Simulation summary

PET-OMat-S (machine-learned potential) gives ZnMoNb2 in P4/mmm (-1.5% strain applied along the [110] axis) a lowest ω_opt(Γ) (< 0 if imaginary) of 120.6 1/cm.

GGA-PBEsol gives B20 RuGe in P213 (+2% uniaxial strain along [111], other dimensions held) a strain-induced change in total energy of 5.937 meV atom⁻¹ and an axial stress under uniaxial loading (tensile positive) of 6.673 GPa.

PBEsol on HSE06 bands+SOC predicts that half-Heusler HfPtGe in F-43m has an electron mobility averaged over all directions at 300 K of 67.52 cm²/Vs, an average in-plane electron mobility at 300 K (strain plane) of 67.52 cm²/Vs, an electron mobility perpendicular to the strained plane at 300 K of 67.52 cm²/Vs, a directionally averaged hole mobility at 300 K of 199.3 cm²/Vs, an average μh in the strain plane at 300 K of 199.3 cm²/Vs and a μh,⊥ (⊥ to strained plane, T = 300 K) of 199.3 cm²/Vs.

HSE predicts that Al4GaN3O3 in Pmm2 has a bulk modulus B0 of 133 GPa.

HSE predicts that Ba2HgAsSb in P21/m (remark: doubtful) has an electron effective mass of 0.46 m_0.

BEEF-vdW predicts that SrBa2O3 in Immm has a lowest ω_opt(Γ) (< 0 if imaginary) of 71.34 1/cm.

PET-OMat-S (machine-learned potential) predicts that Zn4BeS3Te2 in R3m (-1% biaxial strain parallel to (10-10)) has a lowest ω_opt(Γ) (< 0 if imaginary) of 30.75 1/cm.

r²SCAN gives ZnHgCd2Te4 in P3m1 (under +2.25% shear between [0001] and [11-20]) (remark: without LO-TO splitting) a highest phonon wavenumber at q = 0 (without LO–TO splitting) of 177 1/cm.

r2SCAN+rVV10 gives HfZr3SSe7 in P3m1 (remark: doubtful: it includes the strain energy of another functional's geometry) an E_form of -1.60 eV atom⁻¹.

PET-OMat-S (machine-learned potential) gives AlAuTa in P4/nmm a GH of 38.60 GPa, a Hill-averaged Young's modulus of 105.9 GPa, an elastic constant C11 of 162.3 GPa, an elastic constant C12 of 132.6 GPa, an elastic constant C13 of 112.5 GPa and an elastic constant C33 of 200.7 GPa.

LAK predicts that SnInRh2 in P4/mmm has a volume of 17.6 Å³/atom.

AM05 predicts that Cu2BaGeS4 in P3_121 (at 1 GPa) has a volume of 20.9 Å³/atom. In experiments on Cu2BaGeS4 (P31) at ambient pressure, the volume is 21.65 Å³/atom (diffraction).

rev-vdW-DF2 gives CaCd2ZnSe4 in R3m a volume of 28.9 Å³/atom.

HISS gives BaPtSn2Si in I4mm a volume of 23.9 Å³/atom.

GGA-PBEsol gives Au2Pt2Mo in P-3m1 (+1% strain applied along the [1-100] axis) a computed electronic band gap of 0.00 eV.

r²SCAN gives Rb2LaAgI6 in P-3m1 a computed electronic band gap of 2.86 eV.

GGA-PBEsol gives Pb2Ru in I4/mcm (at 3 GPa) a DOS within ~0.2 eV of EF of 0.849 states/eV per atom.

r²SCAN gives MgSnSbBi in R3m (remark: doubtful; metallic, and in good metals electrons carry most of the heat; the lattice part leaves out scattering by electrons, so may be too high) an average lattice thermal conductivity at 300 K of 2.547 W/(m·K), an in-plane (⊥ c) lattice thermal conductivity at 300 K of 2.778 W/(m·K), a lattice thermal conductivity in the c direction at 300 K of 2.083 W/(m·K) and a κl,avg (300 K, no isotope scattering) of 2.562 W/(m·K).

r²SCAN predicts that Ir2MoTa in Cmmm has an E_form of -0.48 eV atom⁻¹.

GGA-PBEsol gives HfSc2N in Immm a lowest ω_opt(Γ) (< 0 if imaginary) of 159.4 1/cm, a λe-ph of 0.358 and an electron MFP at 300 K of 4.239 nm.

GGA-PBEsol predicts that BaCu4As2 in Cmmm has a volume of 17.7 Å³/atom. Experiment gives BaCu4As2 (R-3m) a volume of 18.09 Å³/atom (diffraction).

GGA-PBEsol gives NbNi in P4/mmm (remark: without LO-TO splitting) a highest phonon wavenumber at q = 0 (without LO–TO splitting) of 242 1/cm.

r²SCAN gives GaAuMg2Se4 in I-42m (remark: without LO-TO splitting) a highest phonon wavenumber at q = 0 (without LO–TO splitting) of 284 1/cm.

SevenNet-l3i5+D3(BJ) (machine-learned potential) gives SrSn2N2 in R-3m (remark: doubtful: it relaxed to a cell whose proportions differ from the given one's by over 8%) a bulk modulus B0 of 72 GPa.

HSE predicts that MnV3Ta2 in R-3m (at the lattice parameters of Zr2V3Mn) has a lowest ω_opt(Γ) (< 0 if imaginary) of 131.5 1/cm.

GGA-PBEsol gives Al3AuFeMn in I4/mmm a DOS within ~0.4 eV of EF of 0.758 states/eV per atom, a spin polarization P close to the Fermi level of -51.12 % and a maximum spin magnetic moment on a single atom of 1.607 μB.

LC-ωPBE gives SnHfCd2O6 in R3 (-3% biaxial strain parallel to (0001)) a computed smallest direct gap of 9.288 eV.

r²SCAN predicts that HfGe2 in Cmcm (+2% uniaxial strain along [001]) has a lowest ω_opt(Γ) (< 0 if imaginary) of 63.93 1/cm.

HISS predicts that hexagonal SnFe3 has a net magnetization of 2.21 Bohr magnetons per atom. Experimentally, SnFe3 (P63/mmc) has a net moment of 1.7 μB/atom (at 2 K, by SQUID magnetometry, on a single crystal).

r²SCAN gives HfIrCoIn in Imm2 a volume of 16.3 Å³/atom.

MS-PBEl gives AlGaCdSc in Pmmm (at the lattice parameters of ScZnGaAl) a computed electronic band gap of 0.00 eV.

GGA-PBEsol gives TaWMo2P4 in Amm2 (remark: without LO-TO splitting) a highest phonon wavenumber at q = 0 (without LO–TO splitting) of 444 1/cm.